With PET-OMAD-S (machine-learned potential), we obtain for Ge3Si [P-3m1] (+1% biaxial strain in the (11-20) plane) an average volume per atom of 22 Å^3/atom.
With PBE, we obtain for barium magnesium tetrafluoride [R-3m] an average volume per atom of 15 Å^3/atom. Experiment gives BaMgF4 (Cmc21) a volume of 14.47 Å³/atom (150 K, diffraction).